Calculations on Mg₄SnC₂Sb [P6̄m2, #187] with HSE06 hybrid DFT yield a volume of 18.1 Å^3/atom.

With PET-MAD-S 1.6 (machine-learned potential), we obtain for RbBrF₆ [R3̄m, #166] a volume of 16.4 Å^3/atom.

Calculations on BaSiN₂ [I4̄2d, #122] with WC yield a volume of 14.4 Å^3/atom. Experiment gives BaSiN2 (Cmce) a volume of 15.09 Å³/atom (150 K, diffraction).

Calculations on tau-MnAl ([100] axis strained uniaxially by -0.5%) with r2SCAN meta-GGA yield a volume of 13.4 Å^3/atom.

With PET-OMAD-S (machine-learned potential), we obtain for marcasite FeS2 [Pnnm] a volume of 13.0 Å^3/atom. As measured, it has a volume of 13.61 Å³/atom (diffraction).

With r2SCAN meta-GGA, we obtain for CaBeSi [F-43m] a volume of 20.7 Å^3/atom.

With HSE06 hybrid DFT, we obtain for TaPd₆Sn [P4/mmm, #123] a volume of 15.6 Å^3/atom.

With MS1, we obtain for K₂NaAuF₆ [Fm3̄m, #225] a volume of 16.1 Å^3/atom.

Calculations on CdPbSe₂ [Pmc2₁, #26] with DFT (PBEsol) yield a volume of 31.7 Å^3/atom.

Calculations on SrCu₄Sb₂ [R3̄m, #166] with HSE12s yield a volume of 20.1 Å^3/atom.

With DFT-LDA, we obtain for c-BN ([111] axis strained uniaxially by -0.5%) a volume of 5.7 Å^3/atom. Experiment gives unstrained BN (F-43m) a volume of 5.91 Å³/atom (diffraction).

Calculations on Cu₂In₂S₃O [Cm, #8] with HSE06 hybrid DFT yield a volume of 20.3 Å^3/atom.

With HSEsol, we obtain for CaNb₂O₆ [C2/m, #12] ((001) in-plane biaxial strain of +0.5%) a volume of 13.5 Å^3/atom. As measured, unstrained CaNb2O6 (Pbcn) has a volume of 12.41 Å³/atom (diffraction).

With DFT (PBEsol), we obtain for Ba₂AgCu [R3m, #160] ((112̄0) in-plane biaxial strain of -1%) a volume of 36.0 Å^3/atom.

With vdW-DF-cx, we obtain for ScAgO2 [P63/mmc] (-0.5% biaxial strain in the (0001) plane) a volume of 13.6 Å^3/atom.

Calculations on Zr₄PtAu [P4/mmm, #123] with DFT (PBEsol) yield a volume of 20.0 Å^3/atom.